DFT results

Q: What does r²SCAN give for SnMgP<sub>2</sub>O<sub>8</sub> in C2/m (-1% (100) biaxial strain)?
A: The lowest zone-centre optic mode frequency (negative when imaginary) is 160.9 cm^-1, the average electronic part of the relative permittivity is 2.892 and the zero-frequency electronic refractive index (directional average) is 1.701.

Task: estimate the AM05 result for Mg5Se4Te in R3m (remark: doubtful: it includes the strain energy of another functional's geometry).
Answer: formation energy per atom -1.1 eV atom⁻¹

Task: estimate the Stillinger-Weber (force field) result for Zn2Hg2Se3Te in P3m1.
Answer: elastic stiffness constant C<sub>44</sub> 17.83 GPa, Poisson's ratio (Hill) 0.334, polycrystalline P-wave velocity 3.530 km/s, transverse wave speed c<sub>T</sub> in a polycrystalline solid 1.763 km/s and Debye temperature Θ<sub>D</sub> from the average sound velocity 197.1 K

Task: estimate the r²SCAN result for Al<sub>2</sub>GaInN<sub>4</sub> in R-3m (+1% (0001) biaxial strain).
Answer: E<sub>strained</sub> − E<sub>unstrained</sub> 3.432 meV atom⁻¹ and mean in-plane stress (negative in compression) 5.845 GPa

Q: What does optB88-vdW give for LiThNTe in R-3m?
A: The computed smallest direct gap is 1.173 eV.

Q: What does MN15-L give for hcp Rh in P63/mmc (at 12 GPa)?
A: The computed energy band gap is 0.0 eV.
Measurements on Rh (Fm-3m) at ambient pressure find a band gap of 0 eV (a metal, no gap).

Task: estimate the r²SCAN result for B<sub>4</sub>N<sub>2</sub>PAs in R3m (under uniaxial strain of +2.4% in the [11-20] direction).
Answer: E<sub>strained</sub> − E<sub>unstrained</sub> 4.408 meV atom⁻¹ and uniaxial stress σ (positive in tension) 6.324 GPa

Task: estimate the optB88-vdW result for H<sub>6</sub>O<sub>2</sub>ICl in R3m (-3% (0001) biaxial strain) (remark: doubtful: it relaxed to a cell whose proportions differ from the given one's by over 8%).
Answer: atomic volume 13 Å^3/atom

Task: estimate the r²SCAN result for In<sub>2</sub>Ag<sub>3</sub>LiCl<sub>6</sub> in C2 (remark: doubtful: the cell and its end members may not have kept one structure).
Answer: energy relative to the composition-weighted average of Li<sub>2</sub>InCl<sub>3</sub> and Ag<sub>2</sub>InCl<sub>3</sub> in their Immm forms 4.219 meV atom⁻¹

Q: What does r2SCAN+SOC give for Ag<sub>2</sub>CsCl<sub>2</sub>I in P2<sub>1</sub>/m?
A: The formation energy per atom is -1.1 eV atom⁻¹.

Task: estimate the PBEsol result for CaCs<sub>2</sub>Cl<sub>2</sub>I<sub>2</sub> in I4/mmm (under uniaxial strain of -1.5% in the [100] direction).
Answer: lowest zone-centre optic mode frequency (negative when imaginary) 28.97 cm^-1, average electronic part of the relative permittivity 3.136 and zero-frequency electronic refractive index (directional average) 1.771

Q: What does MACE-MPA-0 (machine-learned potential) give for Cs2Ni2CoS4 in Fmmm (remark: doubtful: it relaxed to a cell whose proportions differ from the given one's by over 8%)?
A: The Debye temperature Θ<sub>D</sub> from the average sound velocity is 184.2 K.

Task: estimate the PBEsol+DMFT result for MoNaCl<sub>6</sub> in R-3 (+3% [0001] uniaxial strain, lateral dimensions fixed).
Answer: computed energy band gap 0.0 eV

Q: What does r2SCAN+D3(BJ)-ATM give for HfSnSi<sub>2</sub>O<sub>7</sub> in C2?
A: The atomic volume is 13 Å^3/atom.

Task: estimate the r2SCAN-L result for SnTi<sub>3</sub> in Pm-3m.
Answer: computed energy band gap 0.0 eV

Task: estimate the r²SCAN result for In<sub>2</sub>Y<sub>2</sub>SeS<sub>5</sub> in P1.
Answer: atomic volume 25 Å^3/atom

Task: estimate the HSE06 result for Ti<sub>2</sub>Zr<sub>3</sub>Al in P4/mmm (remark: without LO-TO splitting).
Answer: highest-frequency Γ mode without LO–TO splitting 279 cm^-1

Task: estimate the PET-MAD-S 1.6 (machine-learned potential) result for Mg<sub>2</sub>TeF<sub>2</sub> in I4/mmm.
Answer: bulk modulus B<sub>0</sub> 67 GPa

Task: estimate the PET-OMat-S (machine-learned potential) result for Y<sub>2</sub>S<sub>3</sub> in C2/c.
Answer: atomic volume 26 Å^3/atom
Measurements on Y2S3 (P21/m) find a volume of 23.57 Å³/atom (293 K, diffraction).

Task: estimate the LDA result for FePtPdNi5 in P4/mmm.
Answer: magnetic moment per atom 0.8 μB/atom

Task: estimate the PET-OMat-S (machine-learned potential) result for NiCoLaCa in Amm2.
Answer: atomic volume 22 Å^3/atom

Q: What does HISS give for Al<sub>4</sub>Ti<sub>5</sub>La in P4/mmm?
A: The electronic DOS in a window of about ±0.2 eV centered on the Fermi energy is 0.568 states/eV per atom.

Q: What does rVV10 give for C in R-3m (under uniaxial strain of +3.6% in the [0001] direction) (remark: doubtful: the k-mesh, or the interpolation on it, may be too coarse; without LO-TO splitting)?
A: The highest-frequency Γ mode without LO–TO splitting is 1550 cm^-1.
Experimentally, unstrained C (diamond, Fd-3m) has a highest zone-centre phonon of 1331 cm⁻¹ (Raman).

Task: estimate the vdW-DF3-opt1 result for BaCuGa in P-6m2.
Answer: formation energy per atom -0.2 eV atom⁻¹

Task: estimate the PET-OMat-S (machine-learned potential) result for AlGa<sub>3</sub>N<sub>2</sub>As<sub>2</sub> in Fmm2.
Answer: formation energy per atom -0.2 eV atom⁻¹

Q: What does PBEsol give for Sc<sub>2</sub>MgSeS<sub>2</sub>Te in P1?
A: The atomic volume is 29 Å^3/atom.

Q: What does AM05 give for Zn<sub>4</sub>HgSeTe<sub>4</sub> in R3m (remark: doubtful: it includes the strain energy of another functional's geometry)?
A: The formation energy per atom is -0.4 eV atom⁻¹.

Task: estimate the PBEsol result for AlBAs<sub>2</sub> in P-4m2 (under uniaxial strain of +0.8% in the [001] direction).
Answer: atomic volume 18 Å^3/atom

Q: What does HSE06 give for chalcopyrite CuGaS2 in I-42d?
A: The lowest zone-centre optic mode frequency (negative when imaginary) is 80.30 cm^-1.

Q: What does MACE-MPA-0 (machine-learned potential) give for Hf3ZrN in Pm-3m (remark: without LO-TO splitting)?
A: The highest-frequency Γ mode without LO–TO splitting is 443 cm^-1.

Task: estimate the r2SCAN+D3(BJ)-ATM result for AlSbO<sub>4</sub> in P2/c.
Answer: average electronic part of the relative permittivity 3.752 and zero-frequency electronic refractive index (directional average) 1.937

Q: What does HSE06 give for AlGaZnS<sub>4</sub> in I-4?
A: The formation energy per atom is -1.0 eV atom⁻¹.